First-principles data

| compound | symmetry | method | cell length a [Å] | cell parameter along the c axis [Å] | volumetric mass density [g/cm³] | average nearest-neighbour interatomic distance [Å] | expt. |
|---|---|---|---|---|---|---|---|
| hexagonal KCuSe (potassium copper selenide) | P63/mmc, #194 | hybrid DFT (HSE06) | 4.201 | 9.720 | 4.060 | 2.762 | a = 4.18 Å |